Calculated properties

crystal	space group	case	expt.	functional	remark	result
Mg14SnSb	Amm2	+1.2% (001) biaxial strain	-	PBEsol	-	average DOS within approximately ±0.4 eV of the Fermi level 0.411 states/eV per atom; avg. in-plane stress (+ = tension) 0.897 GPa
ScZr4Ni5Sn5	R3m	-	-	PBE	-	maximum local spin moment 0.000 Bohr magnetons
MgSeO	R3	-	-	r2SCAN	-	hole eff. mass (directional harmonic avg.) 1.168 m₀
vacancy-ordered double perovskite rubidium hexabromostannate	-	-	-	HSE06@PBE	-	calculated Eg (direct) 2.308 eV
GeSi2N4	Pm	-	-	PET-OMat-S (machine-learned potential)	-	V/N 11.3 A^3/atom
Ag5CuSb2	Pm	-	-	PET-MAD-S 1.6 (machine-learned potential)	-	modulus of rigidity (Hill average) 13.63 GPa; Young's modulus E in the Hill approximation 38.85 GPa
GeSiO4	F-43m	using the HfSiO4 cell parameters	-	HSE06@PBE	-	calculated Eg (direct) 3.191 eV
Zr3TiN4	I4/mmm	-	-	LDA	-	average DOS within approximately ±0.4 eV of the Fermi level 0.396 states/eV per atom
WMoS3Se	P3m1	-	-	r2SCAN+rVV10	-	formation enthalpy -0.92 eV per atom
vanadium disulfide	-	2D slab	-	MACE-MPA-0 (machine-learned potential)	-	minimum optical phonon frequency ω_min at the Γ point (imaginary modes negative) 183.4 1/cm
LiCa2LuTi4O12	I4/mmm	external pressure of 4 GPa	-	LDA	-	a-axis length 5.339 Å; c lattice constant 15.06 Å; density ρ 4.994 g/cc; nearest-neighbor distance averaged over all atoms 2.024 Å; average nearest-neighbor distance at the 12-coordinate Lu site 2.615 Å
AlCu	P-6m2	+1% uniaxial strain along [1-100]	unstrained AlCu (C2/m): volume 14.03 Å³/atom (diffraction)	PBEsol	-	V/N 13.3 A^3/atom
TaMo2WAs6	Cm	uniaxial [010] strain of -1.5%	-	PBEsol	-	V/N 17.2 A^3/atom
InAlSb2	R3m	-0.75% biaxial strain in the (0001) plane	-	HSE06@PBE	-	calculated electronic band gap 1.09 eV
ZnLa2P2Te	P-6m2	+1.5% (0001) biaxial strain	-	PBE	without LO-TO splitting	highest Γ-point phonon frequency 414 1/cm
Al4B3P7	Cm	-	-	HSE06@PBE	-	calculated electronic band gap 1.57 eV